Within r2SCAN+rVV10, AgInSTe [I2_12_12_1] is found to have an effective mass of electrons of 0.11 mₑ. C15 Ir2Y was studied in GGA-PBEsol, where its 300 K nanowire resistivity for a square cross section 8 nm on a side equals 106.7 uOhm cm. Within r²SCAN, AsFeNa [P4/nmm] is found to have a D_calc of 4.51 g/cm3, a formation energy with respect to competing phases of -63 meV/atom and a cohesive energy per atom of 3.28 eV per atom. AlLiS2 [Pmc2_1] was studied in LDA, where its attenuation length at a wavelength of 30.4 nm from time-dependent DFT equals 435.0 nm, its attenuation length at a wavelength of 58.4 nm from time-dependent DFT equals 27.1 nm, its TDDFT reflectance at 30.4 nm equals 0.15 %, its TDDFT reflectance at 58.4 nm equals 5.7 % and its ratio of the absorption depth at 30.4 nm to that at 58.4 nm equals 16.1. B2CRu2Y [I4/mmm] was studied in GGA-PBE, where its D_calc equals 7.21 g/cm3, its formation energy with respect to competing phases equals 139 meV/atom, its cohesive energy per atom equals 6.66 eV per atom and its density of states at the Fermi level equals 0.79 per eV per atom. ilmenite-type MnO3Sn was studied in r2SCAN+U, where its average volume per atom equals 12.1 A^3/atom. In the lab, MnO3Sn (R-3) shows a volume of 12.02 Å³/atom (diffraction). CuN2Re [P6_3/mmc] (nonmagnetic calculation) was studied in r²SCAN, where its average volume per atom equals 10.7 A^3/atom. Within the Bethe-Salpeter equation (on r2SCAN's bands), LiC5O4N2H3·H2O [P1] is found to have a first bright exciton's total oscillator strength of 0.95 per nm³, a singlet–triplet exchange splitting of the lowest exciton of 901.3 meV, an oscillator strength of the first bright exciton along its strongest polarization direction of 2.8 per nm³, a lowest singlet exciton binding energy from the Bethe–Salpeter equation of 2.269 eV and a splitting between the lowest singlet exciton and the first bright exciton of 593 meV. B3 AlAs was studied in r²SCAN, where its high-frequency dielectric constant equals 8.18. As measured, it has an electronic permittivity of 8.16 (sphalerite, extrapolated to high frequency). Ca4ZrTi3O12 [R3] was studied in r²SCAN, where its D_calc equals 4.12 g/cm3, its formation energy with respect to competing phases equals 24 meV/atom and its cohesive energy per atom equals 6.57 eV per atom. Within r²SCAN, GeNaS4Y [P2_1] is found to have a m*e along the lightest axis of 0.70 mₑ, a heaviest principal electron mass of 7.86 mₑ, an electron density-of-states effective mass of 2.12 mₑ, an energy separation to the next conduction band at the CBM of 0.63 eV, a closest approach in energy of the next band to the lowest conduction band in the vicinity of the CBM of 0.21 eV and a splitting between the spin-up and spin-down conduction band minima of 0.00 eV. GeP4Zr [I4/mcm] was studied in HSE, where its calculated bandgap equals 0.00 eV. Within DD-r2SCANH with spin-orbit coupling, CaUO4 [R-3m] is found to have a bandgap difference (lowest direct − fundamental, DD-r2SCANH) of 0.29 eV. Within r2SCAN+rVV10, KLiNb2O6 [R3] is found to have an average volume per atom of 12.3 A^3/atom. FeLi2O4V [P1] was studied in r2SCAN+U, where its net magnetic moment μ equals 0.00 μB per atom. RbCuZnI6 [P2] was studied in r2SCAN+rVV10, where its enthalpy of formation equals -0.60 eV per atom. CaIr2Si2 [I4/mmm] was studied in GGA-PBEsol, where its net magnetic moment μ equals 0.00 μB per atom. BaH5NaPt [Imm2] was studied in r²SCAN, where its enthalpy of formation equals -0.55 eV per atom. Ag3Ru2Sc3 [P4/mmm] was studied in r²SCAN, where its D_calc equals 7.88 g/cm3, its formation energy with respect to competing phases equals -1 meV/atom, its cohesive energy per atom equals 4.59 eV per atom and its density of states at the Fermi level equals 0.34 per eV per atom. Bi2CaNa4 [R-3m] was studied in r²SCAN, where its high-frequency dielectric constant equals 9.98. Within r2SCAN+rVV10, K2Pt3Te4 [Fmmm] is found to have an average volume per atom of 29.3 A^3/atom. Within r²SCAN, B2O21Sb12 [P1] is found to have a D_calc of 5.01 g/cm3, a formation energy with respect to competing phases of 35 meV/atom and a cohesive energy per atom of 4.47 eV per atom. Ag2InS2I [I-4m2] was studied in r2SCAN+rVV10, where its net magnetic moment μ equals 0.00 μB per atom. Within GGA-PBEsol, PtTcTi2 [Fm-3m] is found to have an enthalpy of formation of -0.74 eV per atom. Within HSE, Ga3P2Sb [Cc] is found to have a net magnetic moment μ of 0.00 μB per atom. Within r²SCAN, La4NpS5 [I4/m] is found to have a highest magnetic moment on any atom of 3.73 μB, a saturation magnetization of 0.00 T, an absolute DOS spin polarization at EF of 0.0 % and an E(lowest non-FM order) − E(FM) of -19 meV per magnetic atom. Li2CdSiTe4 [I-4] (wavelength: 2090) was studied in at 2090 nm, r2SCAN carried to HSE06's gap by Miller's rule, where its max. d_eff (phase-matched, λ = 2090 nm) equals 31.59 pm/V, its nonlinear optical figure of merit d²/n³ for phase matching at 2090 nm equals 71.689 pm²/V², its d_powder(2090 nm) equals 26.94 pm/V and its maximum SHG coefficient d for parallel pump and harmonic polarizations at 2090 nm equals 36.81 pm/V. Cl4FInZr [Pmmn] was studied in r2SCAN+rVV10, where its enthalpy of formation equals -2.18 eV per atom. Cl4Hf3N2Ti [P3m1] was studied in r2SCAN+rVV10, from the optical spectrum, where its intraband plasma energy ħω_p equals 4.13 eV. Within r²SCAN, NaO4Tc [P4/nbm] (remark: without LO-TO splitting) is found to have a highest-frequency Γ mode without LO–TO splitting of 950 cm^-1. CaF6NaSc [P3] (compare: mixture) was studied in GGA-PBEsol, where its PBEsol equilibrium volume equals 11.13 A^3/atom and its PBEsol formation enthalpy ΔHf at 0 K equals -3.664 eV per atom. BCl4Li [I-4] was studied in r²SCAN, where its average volume per atom equals 23.4 A^3/atom.